DFT results

fluorite-type PtAl2 (Fm-3m), +1.6% biaxial strain in the (110) plane by SevenNet-l3i5 (machine-learned potential) => mean atomic volume 18 Å^3/atom [expt.: unstrained PtAl2 (Fm-3m): volume 17.20 Å³/atom (diffraction)]
ZrSiC<sub>2</sub> (P3m1), -3% biaxial strain in the (0001) plane by DFT (r2SCAN) => strain perpendicular to the (0001) plane 2.740 %
Ag-Al compound AgAl<sub>3</sub> (I4/mmm) by DFT (PBEsol) => resistivity–mean free path product in the basal plane 6.536 10⁻¹⁶ Ω m², ρλ along the c-axis 7.199 10⁻¹⁶ Ω m²
C15 TaV2 (Fd-3m), +3% biaxial strain in the (001) plane by DFT (PBEsol) => phonon contribution to the basal-plane electrical resistivity at 300 K 87.75 uOhm cm, phonon-limited electrical resistivity ρ<sub>c</sub> at 300 K 73.64 uOhm cm, electron-phonon mass enhancement parameter λ 0.738, mean free path of electrons at 300 K 1.897 nm
Cs3RbPd2C4 (Cm) by DFT (PBEsol) => average distance from Rb to its 12 nearest neighbors 3.571 Å, average distance from Cs to its 12 nearest neighbors 3.608 Å
tetragonal cesium superoxide by DFT (PBEsol) => mean atomic volume 22 Å^3/atom [expt.: volume 24.55 Å³/atom (diffraction)]
cubic aluminum phosphide, at 1 GPa by DFT (PBEsol) => m<sub>e</sub>* 0.31 mₑ
rutile magnesium fluoride by DFT (PBEsol) => mean atomic volume 11 Å^3/atom [expt.: volume 10.87 Å³/atom (diffraction)]
strontium copper selenide SrCu<sub>2</sub>Se<sub>2</sub> (I4/mmm) by DFT (PBEsol) => incompressibility 69 GPa
fluorite-type scandium dihydride by DFT (PBE) => incompressibility 103 GPa [expt.: bulk modulus 114 GPa]
ordered Sn<sub>0.25</sub>Si<sub>0.75</sub> (P-4m2) by PET-OMat-S (machine-learned potential) => enthalpy of formation 0.1 eV per atom
nickel bismuth selenide NiBiSe (P2<sub>1</sub>3) by DFT (LDA) => mean atomic volume 19 Å^3/atom
AlBNAs (R3m), +2.4% biaxial strain in the (10-10) plane by LAK => mean atomic volume 13 Å^3/atom
aluminum molybdenum carbide AlMoC<sub>2</sub> (P-6m2) by PET-OMat-S (machine-learned potential) => incompressibility 208 GPa
rock-salt ZrC (Fm-3m) by CHGNet 0.3.0 (machine-learned potential) => mean atomic volume 13 Å^3/atom [expt.: volume 12.98 Å³/atom (298 K, diffraction)]
zirconium tantalum silicide ZrTaSi (Ima2) by MACE-MPA-0 (machine-learned potential) => Voigt–Reuss–Hill shear modulus 87.53 GPa, VRH-averaged elastic modulus E 222.3 GPa, polycrystalline Poisson's ratio ν (Hill average) 0.270, polycrystalline longitudinal sound velocity 5.446 km s⁻¹, polycrystalline shear wave velocity 3.057 km s⁻¹, Debye temperature derived from elastic moduli 388.3 K
silver aluminum silicide AgAlSi (P4/nmm) by PET-OMAD-S (machine-learned potential) (remark: without LO-TO splitting) => highest Γ-point phonon frequency 373 cm^-1
titanium aluminum nitride TiAlN<sub>2</sub> (P-4m2) by DFT (PBE) => density of electronic states g(E) within roughly 0.2 eV on either side of the Fermi level 0.596 states/eV per atom, ⟨v<sub>F</sub>⟩ 2.915 10⁵ m/s, Voigt–Reuss–Hill shear modulus 82.90 GPa, VRH-averaged elastic modulus E 217.1 GPa, elastic modulus C<sub>11</sub> 329.2 GPa, elastic modulus C<sub>12</sub> 94.22 GPa [expt.: Ti0.5Al0.5N (alloy): Young's modulus 450 GPa (film, sputtered coating, approximate value, residual stress -1.5 GPa)]
scandium aluminum nitride ScAl<sub>2</sub>N<sub>3</sub> (P3m1), +2% uniaxial strain along [0001] by DFT (PBE) => energy relative to the unstrained structure 4.805 meV/atom, uniaxial normal stress (compression negative) 6.443 GPa
InAlN2 (R3m), -0.8% biaxial strain in the (0001) plane by DFT (PBEsol) (remark: without LO-TO splitting) => highest Γ-point phonon frequency 724 cm^-1
Ca-Ag compound CaAg (P4/mmm) by DFT (PBEsol) (remark: doubtful: the cell and its end members may not have kept one structure) => ΔH<sub>mix</sub> from the Fm-3m end members Ca and Ag -293.7 meV/atom
tantalum molybdenum nitride TaMoN (P4/nmm) by DFT (LDA) => enthalpy of formation -1.1 eV per atom
TiSiC2 (P3m1), +1% uniaxial strain along [1-100] by DFT (r2SCAN) => mean transverse strain ε<sub>trans</sub> -0.310 %
CsCl-type nickel monoaluminide by DFT (PBE) => mean atomic volume 12 Å^3/atom [expt.: volume 11.96 Å³/atom (diffraction)]